First-principles data

Formula; Symmetry; System; Method; Result; measured
orthorhombic Ag5Pd3Al; Imm2, No. 44; +2.4% biaxial strain in the (010) plane; EAM (force field); "energy relative to the unstrained cell 10.07 meV/atom; mean in-plane stress, positive in tension 4.021 GPa"; -
CeNi2Al3; P6/mmm; -; HSE06; calculated band gap 0.00 eV; band gap = 0 eV (metallic, no gap)